Computed values

When the (101) surface of YOCl [P4/nmm] (d_slab = 13.2 Å) is calculated with DFT-LDA, the valence band maximum below the vacuum level is 6.44 eV. When Pd2Ga [Pnma] is calculated with DFT (PBE), the a-axis length is 5.582 angstrom, the b-axis lattice constant is 4.101 angstrom, the c is 7.888 angstrom, the density is 10.39 g/cc, the average nearest-neighbor distance ⟨dNN⟩ is 2.581 angstrom and the closest atom–atom distance is 2.574 angstrom. In the lab, it shows a = 5.493, b = 4.064, c = 7.814 Å (diffraction, on the paper's own axes). We ran DFT (PBE) on the (010) surface of FeB-type TiSi (d_slab = 9.1 Å) and found that its vacuum work function is 3.87 eV. When the (110) surface of SiSe₂ [I4̄2d] (d_slab = 8.5 Å) is calculated with WC, the electron affinity (EA) is 4.22 eV. We ran PBE+D4 on AlIn3P2As2 [Fmm2] and found that its electron band mass is 0.05 m_0. When Mo₂WO₉ [Cmmm] is calculated with DFT (PBEsol) (remark: doubtful: the cell and its end members may not have kept one structure), the ΔE_mix vs. P6/mmm WO₃ and P6/mmm MoO₃ is 0.970 meV atom⁻¹. We ran DFT (PBE) on B_Si in GeSi₂C₂Sn [Cm] (1 of 10 replaced) and found that its N(E) within ~0.4 eV of EF is 0.190 states/eV per atom. We ran DFT (PBE) on the (001) surface of Hg2As3I [C2/c] (4.2 Å film) and found that its calculated lowest direct bandgap is 1.439 eV. We ran PET-OMat-S (machine-learned potential) on Ir₄Pt₂NiPdSi₈ [Cm] and found that its cell volume per atom is 14.5 Å3/atom. We ran Buckingham (force field) on the (001) surface of bronze-phase TiO₂ (d_slab = 19.0 Å) and found that its surface energy per unit area is 1.04 J/m^2. When TiO2 (rutile, P42/mnm) is measured, the mean surface energy is 2.2 J/m² (calorimetry). When the (11-20) surface of Al5AsSb4 [R3m] (4.3 Å film) is calculated with DFT (PBE), the electron affinity (EA) is 3.77 eV. We ran PET-MAD-S 1.6 (machine-learned potential) on Ga4AsP3 [P-43m] and found that its cell volume per atom is 20.9 Å3/atom. We ran DFT (PBE) on neutral v_N (next to 3 Nb and 3 V) in V₂NbN₃ [P6̄m2] (24-atom simulation cell, with respect to the elemental phases) and found that its E_f is 3.78 eV. We ran PW91 on a neutral Si-on-Ge antisite in SnGeSi6 [P-42m] (32-atom cell, from the pure elements) (remark: doubtful: it includes the strain energy of another functional's geometry) and found that its E_f is -0.08 eV. When the (110) surface of TiTaRu₂ [P4/mmm] (d_slab = 8.7 Å) is calculated with r2SCAN meta-GGA, the vacuum work function is 4.65 eV. When Bi₂Sb₂S₃TeSe₂ [Cm] is calculated with PET-OMAD-S+D3(BJ) (machine-learned potential), the Hill-averaged shear modulus GH is 14.72 GPa, the aggregate Young's modulus Y (VRH) is 39.51 GPa, the max. Γ phonon freq. (computed cell) is 289.2 1/cm, the ΔE_mix vs. Cm Bi₂Sb₂S₃Te₃ and Cm Bi₂Sb₂S₃Se₃ is 5.206 meV atom⁻¹ and the VRH Poisson's ratio is 0.342. When LaGe₂TaO₈ [I4̄m2] is calculated with DFT (PBEsol), the Hill-averaged shear modulus GH is 65.45 GPa, the aggregate Young's modulus Y (VRH) is 175.2 GPa, the elastic stiffness coefficient c11 is 319.3 GPa, the elastic stiffness coefficient c12 is 58.95 GPa, the elastic stiffness coefficient c13 is 123.0 GPa and the elastic stiffness coefficient c33 is 413.2 GPa. We ran DFT (PBE) on neutral V_H in LuSH [P4/nmm] (24-atom supercell) (remark: doubtful: the moment doesn't fit the electron count, so bands are partly filled on this k-mesh) and found that its net spin magnetic moment per cell is 0.852 μB and its largest local magnetic moment (spin contribution) is 0.028 μB. When the (001) surface of AgReO₄ scheelite (d_slab = 5.8 Å) is calculated with BLYP, the valence band maximum below the vacuum level is 7.35 eV. We ran DFT (PBE) on rock-salt TiN [Fm3̄m] and found that its N(E) within ~0.4 eV of EF is 0.411 states/eV per atom. We ran PET-OMat-S (machine-learned potential) on the (010) surface of WMoSi₄ [Pmmn] (d_slab = 15.7 Å) and found that its surface energy per unit area is 2.19 J/m^2. We ran DFT (PBE) on neutral V_Al in C54 RuAl₂ (24-atom supercell, Ru-rich conditions) (remark: doubtful: it includes the strain energy of another functional's geometry) and found that its E_f is 2.13 eV. When a freestanding sheet of hexagonal MoTe₂ (3-layer) is calculated with DFT-LDA, the electron affinity (EA) is 4.21 eV. In experiments on MoTe2 (P63/mmc), the electron affinity is 4.14 eV (film, 5.6 nm, UPS valence edge combined with the Tauc gap). We ran r2SCAN meta-GGA on Pd substituting for Cu in theta-Al2Cu [I4/mcm] (1 in 8) and found that its N(E) within ~0.4 eV of EF is 0.338 states/eV per atom.